Simulation summary

| Crystal | Symmetry | System | Functional | Atomic volume [Å3/atom] | experiment |
|---|---|---|---|---|---|
| VMoGe4 | P21/m | -1% uniaxial strain along [100] | PBEsol | 15.2 | - |
| Y₄AgHg₂Ga | R-3m, No. 166 | - | MACE-MPA-0 (machine-learned potential) | 24.8 | - |
| Ba₂STe | R-3m, No. 166 | (0001) plane strained biaxially by -0.75% | PET-OMAD-S+D3(BJ) (machine-learned potential) | 34.8 | - |
| damiaoite (PtIn₂) | - | (001) plane strained biaxially by -1% | PBEsol | 21.4 | unstrained PtIn2 (Fm-3m): volume 21.37 Å³/atom (diffraction) |
| Cs2HfCl6 | Fm-3m | - | PBE | 34.3 | - |
| rhombohedral Al₄C₃ | - | (11-20) plane strained biaxially by +1.5% | MACE-MPA-0+D3(BJ) (machine-learned potential) | 11.6 | unstrained Al4C3 (R-3m): volume 11.42 Å³/atom (diffraction) |
| Mn₄Ir₃RhSi₄ | Pm, No. 6 | - | PBE | 14.0 | - |
| Pt₂PdRuSi₄ | Pm, No. 6 | - | PET-OMat-S (machine-learned potential) | 14.9 | - |
| CrP | I4/mmm | - | SevenNet-l3i5 (machine-learned potential) | 14.9 | CrP (Pnma): volume 12.47 Å³/atom (diffraction) |
| NaCuSe | P4/nmm, No. 129 | - | PET-OMat-S (machine-learned potential) | 19.2 | volume 19.11 Å³/atom (diffraction) |
| Ga-jadeite (NaGaSi₂O₆) | - | +1.5% axial strain in the [100] direction | PET-OMAD-S (machine-learned potential) | 10.7 | unstrained NaGaSi2O6 (C2/c): volume 10.40 Å³/atom (110 K, diffraction) |
| AuPdIn₈ | C222, No. 21 | - | PBEsol | 24.0 | - |